- cubic Ru2KS6 (Fd-3m, No. 227): GGA-PBE average volume per atom 23 Å3/atom
- monoclinic Sn2CuAg5 (Pm, No. 6), -1% uniaxial strain parallel to [001]: MACE-MPA-0 (machine-learned potential) average volume per atom 19 Å3/atom
- tetragonal ordered W0.75Mo0.25O3 (P4/mmm, No. 123): LAK average volume per atom 14 Å3/atom
- α-LiAlO2 (R-3m), at 3 GPa: PBE+D3 average volume per atom 8 Å3/atom; vs measured: LiAlO2 (P41212) at ambient pressure: volume 10.52 Å³/atom (diffraction)